| formula | space group | case | lab value | functional | remark | result |
|---|---|---|---|---|---|---|
| ordered PbZnSe0.5Te1.5 | No. 47 | - | - | DFT (PBEsol) | - | electronic density of states near the Fermi level (within about 0.2 eV) 0.296 states/eV per atom |
| hexagonal close-packed aluminum | - | - | - | rVV10 | - | electronic density of states near the Fermi level (within about 0.2 eV) 0.423 states/eV per atom; average vF 14.74 10⁵ m/s |
| LiPdSn2 | Fm-3m | - | - | r2SCAN meta-GGA | - | electronic density of states near the Fermi level (within about 0.2 eV) 0.436 states/eV per atom; average vF 8.269 10⁵ m/s |
| SRO | No. 221 | cell parameters taken from SrHfO3 | unstrained SrRuO3 (Pnma): ordered moment 1.4 μB (for Ru, neutron powder diffraction) | SCAN | - | electronic density of states near the Fermi level (within about 0.2 eV) 0.292 states/eV per atom; spin polarization around the Fermi energy -57.10 %; maximum local spin moment 1.613 Bohr magnetons |
| SnPbGe2 | No. 115 | -0.5% (110) biaxial strain | - | PW91 | doubtful | electronic density of states near the Fermi level (within about 0.2 eV) 0.129 states/eV per atom |
| RhCuAl4 | No. 65 | at 10 GPa | - | r2SCAN meta-GGA | - | electronic density of states near the Fermi level (within about 0.2 eV) 0.351 states/eV per atom |
| rock salt protactinium monocarbide | - | - | - | DFT (PBEsol) | - | electronic density of states near the Fermi level (within about 0.2 eV) 0.806 states/eV per atom; average vF 4.901 10⁵ m/s |
| AuCuSn2 | No. 164 | - | - | DFT (PBE) | - | electronic density of states near the Fermi level (within about 0.2 eV) 0.340 states/eV per atom; average vF 11.04 10⁵ m/s |
| La2HgPbSi2 | No. 44 | -0.75% [100] uniaxial strain | - | DFT (PBEsol) | - | electronic density of states near the Fermi level (within about 0.2 eV) 0.389 states/eV per atom; energy difference ΔE with respect to the unstrained lattice 0.394 meV/atom; uniaxial tensile stress (negative in compression) -0.606 GPa |
| GeSi4C4Sn | R3m | - | - | LAK | - | electronic density of states near the Fermi level (within about 0.2 eV) 0.126 states/eV per atom |
| LaInGa | P-6m2 | -1.5% biaxial strain in the (10-10) plane | - | PBE+D3(BJ) | - | electronic density of states near the Fermi level (within about 0.2 eV) 0.527 states/eV per atom; average vF 5.348 10⁵ m/s |
| HfNbCN | R3m | -1.5% uniaxial strain along [0001], other dimensions held | - | DFT (PBEsol) | - | electronic density of states near the Fermi level (within about 0.2 eV) 0.321 states/eV per atom; average vF 6.934 10⁵ m/s; energy difference ΔE with respect to the unstrained lattice 4.020 meV/atom; uniaxial tensile stress (negative in compression) -7.549 GPa |
| hcp cobalt | - | - | ordered moment 1.71 μB (powder, for Co) | DFT (PBE) | - | electronic density of states near the Fermi level (within about 0.2 eV) 0.893 states/eV per atom; spin polarization around the Fermi energy -65.70 %; maximum local spin moment 1.591 Bohr magnetons |
| ordered In0.25Al0.75 | No. 65 | - | - | DFT (PBE) | - | electronic density of states near the Fermi level (within about 0.2 eV) 0.404 states/eV per atom; average vF 11.49 10⁵ m/s |
| Sr2GaMnO5F | No. 47 | +3% shear deformation between [100] and [001] | - | DFT (PBEsol) | not the ground state; doubtful | electronic density of states near the Fermi level (within about 0.2 eV) 0.091 states/eV per atom; spin polarization around the Fermi energy 85.87 % |
| ScSn3Si4 | No. 221 | +1.5% (001) biaxial strain | - | PW91 | - | electronic density of states near the Fermi level (within about 0.2 eV) 0.617 states/eV per atom |